MoSnO4 (P213): theory against experiment

Lattice constant a: calculated: r2SCAN 7.329 Å; HSE06 7.565 Å | measured: 7.263 Å (powder XRD)